First-principles data

formula  functional  remark  top zone-centre optical mode [1/cm]  expt.
diamond-cubic Ge  LAK  without LO-TO splitting  291  highest zone-centre phonon = 300.5 cm⁻¹ (diamond cubic, 300 K, micro-Raman spectroscopy)